Simulation summary

With GGA-PBEsol, we obtain for tetragonal Cu₆ZrSc (P4/mmm) a volume of 14 Å³ per atom. Calculations on Ni3C (R-3c) (+1.2% biaxial strain in the (0001) plane) with r²SCAN yield a volume of 10 Å³ per atom. With SevenNet-l3i5 (machine-learned potential), we obtain for tetragonal CaSr₂BN₃ (P4/mmm) a volume of 17 Å³ per atom. Measurements on Ni3Nb (Pmmn) find a volume of 12.44 Å³/atom (diffraction). With r²SCAN+rVV10, we obtain for orthorhombic Ni₃Nb (Fmmm) a volume of 12 Å³ per atom. With MACE-MPA-0 (machine-learned potential), we obtain for TiRhCuAl (F-43m) a volume of 14 Å³ per atom. Calculations on tetragonal AlMn (P4/mmm) with HSE (remark: doubtful) yield a volume of 15 Å³ per atom. Calculations on tetragonal PdNb₂Zr₂ (I4/mmm) with SCAN yield a volume of 19 Å³ per atom. Calculations on InCoCu2Sn8 (I4/mmm) with GGA-PBEsol yield a volume of 23 Å³ per atom.